With DFT (r2SCAN), we obtain for ZnCoAl4O8 (F-43m) a volume per atom of 9.4 Å³ per atom. Calculations on Ba2Zn2GeSn (P-6m2) (-3% uniaxial strain along [0001]) with SevenNet-l3i5 (machine-learned potential) yield a volume per atom of 30.1 Å³ per atom. Calculations on IrMn (P4/mmm) (+1% biaxial strain in the (001) plane) with DFT-LDA yield a volume per atom of 12.4 Å³ per atom. Experiment gives unstrained IrMn (P4/mmm) a volume of 13.53 Å³/atom (diffraction). Calculations on Pb5Ge4Si7 (Pm) with DFT (r2SCAN) yield a volume per atom of 25.9 Å³ per atom. Calculations on Ba3Mg2Cu2As4 (P-3m1) with vdW-DF-C09 yield a volume per atom of 25.4 Å³ per atom. With DFT (PBEsol), we obtain for Y2HfZrZn12 (P-6m2) a volume per atom of 16.5 Å³ per atom. With PET-MAD-S 1.6 (machine-learned potential), we obtain for Ba2TlSbO6 (Fm-3m) (-4.5% biaxial strain in the (001) plane) a volume per atom of 14.2 Å³ per atom. With hybrid DFT (HSE06), we obtain for Cs2LuScTe4 (R-3m) a volume per atom of 37.3 Å³ per atom. With DFT (PBEsol), we obtain for NpRh2Ge2 (I4/mmm) (+1% biaxial strain in the (110) plane) a volume per atom of 17.3 Å³ per atom. Calculations on B1 lead(II) telluride with DFT (PBEsol) yield a volume per atom of 33.4 Å³ per atom. Experimentally, it has a volume of 33.60 Å³/atom (diffraction). Calculations on Ca2CoAu3 (C2/m) with PET-OMat-S (machine-learned potential) yield a volume per atom of 20.1 Å³ per atom. Calculations on Cr8N (P42/mnm) with hybrid DFT (HSE06) yield a volume per atom of 10.6 Å³ per atom. With DFT (r2SCAN), we obtain for In3AlN2Sb2 (Amm2) a volume per atom of 22.5 Å³ per atom. With SG4, we obtain for Y3C (R-3m) a volume per atom of 24.7 Å³ per atom. Calculations on MgMnF6 (P312) with WC yield a volume per atom of 11.1 Å³ per atom. With PET-MAD-S 1.6 (machine-learned potential), we obtain for Cu8Ge (I4/mmm) (+0.5% biaxial strain in the (001) plane) a volume per atom of 11.9 Å³ per atom. With DFT (r2SCAN), we obtain for Ca2IrNi3P4 (P-4m2) a volume per atom of 14.7 Å³ per atom. With HSEsol, we obtain for TaW4Cr4 (I4/mmm) a volume per atom of 13.8 Å³ per atom. Calculations on HfCoGe (Pnma) with DFT (PBEsol) yield a volume per atom of 14.7 Å³ per atom. Calculations on rutile-type tantalum dioxide (-2.4% biaxial strain in the (110) plane) with r2SCAN-L yield a volume per atom of 11.4 Å³ per atom. When unstrained TaO2 (I41/a) is measured, the volume is 11.31 Å³/atom (diffraction). Calculations on Lu2RhCuGe4 (Amm2) with SevenNet-0 (machine-learned potential) yield a volume per atom of 18.2 Å³ per atom. With HSE06+D3, we obtain for ordered Zr0.5Ti0.5S2 (P2/m) (-1.5% biaxial strain in the (100) plane) a volume per atom of 20.7 Å³ per atom. With SevenNet-0 (machine-learned potential), we obtain for Ti10FeCo (I4/mmm) a volume per atom of 15.9 Å³ per atom. Calculations on UIrGa5 (P4/mmm) (+1% uniaxial strain along [100]) with DFT (PBEsol) yield a volume per atom of 17.5 Å³ per atom. When unstrained UIrGa5 (P4/mmm) is measured, the volume is 17.96 Å³/atom (diffraction).